Simulation summary

PBE+D3(BJ) run on TaW2SnSe3S5 in P3m1, +0.8% biaxial strain in the (0001) plane finished: unit-cell edge length a = 3.341 angstrom, cell length c = 24.84 angstrom, crystallographic density D_x = 7.361 g cm⁻³, mean nearest-neighbour distance = 2.510 angstrom, minimum first-shell distance around W = 2.439 angstrom, longest center-to-vertex distance in the W coordination polyhedron = 2.555 angstrom
LDA run on Pt₂S₂SeTe in Cm, monoclinic finished: unit-cell edge length a = 11.45 angstrom, b-axis lattice constant = 3.723 angstrom, cell length c = 6.451 angstrom, crystallographic density D_x = 9.577 g cm⁻³, mean nearest-neighbour distance = 2.450 angstrom, interaxial angle β in the conventional cell = 123.6 degrees
r2SCAN run on HfO₈Ti₂W in Cmmm, orthorhombic, -2% uniaxial strain along [100] finished: unit-cell edge length a = 6.475 angstrom, b-axis lattice constant = 6.659 angstrom, cell length c = 6.148 angstrom, crystallographic density D_x = 7.342 g cm⁻³, mean nearest-neighbour distance = 1.970 angstrom, minimum first-shell distance around O = 1.953 angstrom
r2SCAN run on HfN₂W in P-6m2, hexagonal finished: unit-cell edge length a = 2.941 angstrom, cell length c = 5.788 angstrom, crystallographic density D_x = 14.95 g cm⁻³, mean nearest-neighbour distance = 2.184 angstrom, minimum first-shell distance around N = 2.133 angstrom, longest center-to-vertex distance in the N coordination polyhedron = 2.582 angstrom
PBEsol run on Bi-IV in Cmce, +0.5% biaxial strain in the (100) plane finished: unit-cell edge length a = 11.27 angstrom, b-axis lattice constant = 6.697 angstrom, cell length c = 6.565 angstrom, crystallographic density D_x = 11.20 g cm⁻³, mean nearest-neighbour distance = 3.296 angstrom, minimum first-shell distance around Bi = 3.256 angstrom; vs experimental value: Bi (Cmce): a = 4.53, c = 4.87 Å (film, 1 layer, 295 K, STM, on the paper's own axes); unstrained Bi (R-3m): density = 9.747 g/cm³ (at STP)
PBE+D3(BJ) run on ordered SnS₀.₅Se₁.₅ in P3m1, trigonal, -1.5% biaxial strain in the (0001) plane finished: unit-cell edge length a = 3.741 angstrom, cell length c = 12.09 angstrom, crystallographic density D_x = 5.740 g cm⁻³, mean nearest-neighbour distance = 2.671 angstrom, minimum first-shell distance around S = 2.610 angstrom, longest center-to-vertex distance in the S coordination polyhedron = 2.610 angstrom
PBEsol run on La₂O₇Pt₂ in Fd-3m, cubic finished: unit-cell edge length a = 10.48 angstrom, crystallographic density D_x = 8.997 g cm⁻³, mean nearest-neighbour distance = 2.106 angstrom
PBEsol run on HfSe₄Sn, two-dimensional crystal finished: unit-cell edge length a = 3.707 angstrom, b-axis lattice constant = 6.639 angstrom, mean nearest-neighbour distance = 2.675 angstrom, vertical height h between the lowest and highest atoms = 3.181 angstrom, minimum first-shell distance around Hf = 2.662 angstrom, longest center-to-vertex distance in the Hf coordination polyhedron = 2.684 angstrom
PBE run on C₃Nb₂W in P-3m1, trigonal, -1% biaxial strain in the (0001) plane finished: unit-cell edge length a = 3.114 angstrom, cell length c = 7.761 angstrom, crystallographic density D_x = 10.34 g cm⁻³, mean nearest-neighbour distance = 2.203 angstrom, minimum first-shell distance around W = 2.187 angstrom, longest center-to-vertex distance in the W coordination polyhedron = 2.187 angstrom
PBEsol run on BiIO₂Sr in Cmcm, orthorhombic finished: unit-cell edge length a = 5.859 angstrom, b-axis lattice constant = 13.40 angstrom, cell length c = 5.743 angstrom, crystallographic density D_x = 6.712 g cm⁻³, mean nearest-neighbour distance = 2.530 angstrom, minimum first-shell distance around I = 3.510 angstrom; vs experimental value: a = 5.872, b = 13.534, c = 5.736 Å (diffraction, on the paper's own axes)
PBE+D3(BJ) run on HfZrSe4 in C2/m finished: unit-cell edge length a = 13.72 angstrom, b-axis lattice constant = 3.730 angstrom, cell length c = 6.448 angstrom, crystallographic density D_x = 6.674 g cm⁻³, mean nearest-neighbour distance = 2.669 angstrom, interaxial angle β in the conventional cell = 118.0 degrees
PBE run on Hf2NS in P4/mmm finished: unit-cell edge length a = 3.454 angstrom, cell length c = 4.898 angstrom, crystallographic density D_x = 11.46 g cm⁻³, mean nearest-neighbour distance = 2.442 angstrom
rev-vdW-DF2 run on O₃PbSn₂ in P4/nmm, tetragonal, +0.75% uniaxial strain along [001] finished: unit-cell edge length a = 3.896 angstrom, cell length c = 14.98 angstrom, crystallographic density D_x = 7.194 g cm⁻³, mean nearest-neighbour distance = 2.267 angstrom, minimum first-shell distance around O = 2.257 angstrom, longest center-to-vertex distance in the O coordination polyhedron = 2.314 angstrom
PBEsol run on CdSSeZn in P3m1, trigonal, -0.8% uniaxial strain along [0001] finished: unit-cell edge length a = 4.026 angstrom, cell length c = 6.675 angstrom, crystallographic density D_x = 5.120 g cm⁻³, mean nearest-neighbour distance = 2.438 angstrom, minimum first-shell distance around Cd = 2.504 angstrom, longest center-to-vertex distance in the Cd coordination polyhedron = 2.575 angstrom
PBEsol run on ordered Sn₀.₇₅Si₀.₂₅O₂ in P2, monoclinic, +1% uniaxial strain along [100] finished: unit-cell edge length a = 4.632 angstrom, b-axis lattice constant = 5.570 angstrom, cell length c = 5.050 angstrom, crystallographic density D_x = 6.532 g cm⁻³, mean nearest-neighbour distance = 1.902 angstrom, minimum first-shell distance around O = 1.789 angstrom
r2SCAN+D3(BJ) run on RuO4 in P-43n, at 2 GPa finished: unit-cell edge length a = 8.100 angstrom, crystallographic density D_x = 4.126 g cm⁻³, mean nearest-neighbour distance = 1.687 angstrom, minimum first-shell distance around O = 1.687 angstrom, longest center-to-vertex distance in the O coordination polyhedron = 1.687 angstrom, relative change in volume ΔV/V_0 = -8.523 %; vs experimental value: RuO4 (brown) at ambient pressure: density = 3.29 g/cm³
PBE run on B2 CoGa in Pm-3m, +1.6% uniaxial strain along [111] finished: unit-cell edge length a = 2.889 angstrom, crystallographic density D_x = 8.860 g cm⁻³, mean nearest-neighbour distance = 2.491 angstrom, minimum first-shell distance around Co = 2.491 angstrom, longest center-to-vertex distance in the Co coordination polyhedron = 2.535 angstrom, average lateral strain = -0.401 %; vs experimental value: unstrained CoGa (B2, Pm-3m): a = 2.86 Å
PBE run on Al4C2Ge in R3m, at 9 GPa (remark: doubtful: the k-mesh, or the interpolation on it, may be too coarse) finished: unit-cell edge length a = 3.172 angstrom, cell length c = 32.28 angstrom, minimum first-shell distance around Al = 1.859 angstrom, longest center-to-vertex distance in the Al coordination polyhedron = 2.294 angstrom
PBE+D3(BJ) run on carborundum in P6₃/mmc, hexagonal finished: unit-cell edge length a = 3.086 angstrom, cell length c = 7.696 angstrom, crystallographic density D_x = 2.098 g cm⁻³, mean nearest-neighbour distance = 1.782 angstrom, minimum distance from Si to any other atom = 1.782 angstrom; vs experimental value: SiC (α, P63mc): density = 3.15 g/cm³ (single crystal, whisker)
PBE run on CoCr₂Ga in Fm-3m, cubic, at 4.5 GPa finished: unit-cell edge length a = 5.856 angstrom, crystallographic density D_x = 7.693 g cm⁻³, mean nearest-neighbour distance = 2.536 angstrom, minimum first-shell distance around Co = 2.536 angstrom, longest center-to-vertex distance in the Co coordination polyhedron = 2.536 angstrom, relative change in volume ΔV/V_0 = -2.686 %
PBE+U run on lithium vanadium diphosphate in P2₁, monoclinic finished: unit-cell edge length a = 4.899 angstrom, b-axis lattice constant = 8.303 angstrom, cell length c = 7.044 angstrom, interaxial angle β in the conventional cell = 108.3 degrees
PBE run on CoSi₂Y₂ in C2/m, monoclinic finished: unit-cell edge length a = 10.46 angstrom, b-axis lattice constant = 4.128 angstrom, cell length c = 9.999 angstrom, interaxial angle β in the conventional cell = 119.1 degrees
LDA run on ordered PbS₀.₆Te₀.₄ in I4/mmm, tetragonal finished: unit-cell edge length a = 4.317 angstrom, cell length c = 30.24 angstrom, crystallographic density D_x = 8.175 g cm⁻³, mean nearest-neighbour distance = 2.924 angstrom
PBE+U run on β-O₄TeV finished: unit-cell edge length a = 5.141 angstrom, b-axis lattice constant = 5.044 angstrom, cell length c = 12.80 angstrom, interaxial angle β in the conventional cell = 106.4 degrees; vs experimental value: a = 4.34, b = 13.494, c = 5.445 Å (monoclinic beta, 10 K, synchrotron powder XRD, on the paper's own axes)